Computed values

TASK predicts that InMgTiCl6 (#149) has a net magnetization of 0.11 μB/atom. r2SCAN+D3(BJ) gives WTa2S4Se2 (P-6m2) (-4.5% biaxial strain in the (0001) plane) a perpendicular strain ε_⊥ along the (0001) normal of 0.884 %. DFT-HSE06 predicts that AgZnNbO4 (I-4) (-0.75% biaxial strain in the (001) plane) has an electron effective mass m* of 0.62 m₀. HSE12s predicts that TiNb2WC4 (R3m) has a D(E) averaged from about 0.2 eV below to about 0.2 eV above E_F of 0.281 states/eV per atom. DFT-PBEsol predicts that thallium hexafluoroantimonate (TlSbF6) (#148) has a cell volume per atom of 16.3 Å³ per atom. CHGNet 0.3.0 (machine-learned potential) gives silver antimony sulfide (AgSbS2) (#62) (P = 3 GPa) a cell volume per atom of 21.9 Å³ per atom. Experimentally, AgSbS2 (C2/c) at ambient pressure has a volume of 23.17 Å³/atom (diffraction). DFT-r2SCAN predicts that molybdenum monocarbide (MoC) (#187) (in the VC lattice) has a C13 of 327.9 GPa, a C33 of 1327 GPa, a C44 of 365.3 GPa, a VRH Poisson's ratio of 0.256, a polycrystalline longitudinal sound velocity of 10.17 km s⁻¹ and an isotropic aggregate V_S of 5.823 km s⁻¹. In experiments on unstrained MoC (hexagonal), the Poisson's ratio is 0.204. PET-OMat-S+D3(BJ) (machine-learned potential) predicts that C20H10N4O2 (#2) (P = 4 GPa) has a cell volume per atom of 8.5 Å³ per atom. As measured, C20H10N4O2 (P-1) at ambient pressure has a volume of 10.30 Å³/atom (296 K, diffraction). r2SCAN+D3(BJ) gives C6H4N2O (#14) (P = 0.5 GPa) a calculated electronic band gap of 2.65 eV. DFT-r2SCAN gives TiRu2Ni (P4/mmm) a density of 9.735 g/cm3, a mean nearest-neighbour distance of 2.638 angstrom, an a-axis lattice constant of 3.784 angstrom, a cell length c of 3.677 angstrom and a ⟨d_NN⟩ (Ti site, 12-fold coordination) of 2.651 angstrom. LAK predicts that Rb2TaBr6 (Fm-3m) (on the lattice of K2TaBr6) has a D(E) averaged from about 0.2 eV below to about 0.2 eV above E_F of 0.989 states/eV per atom. SevenNet-l3i5 (machine-learned potential) gives Ca6Al2O (Fm-3m) a bulk modulus of 32 GPa.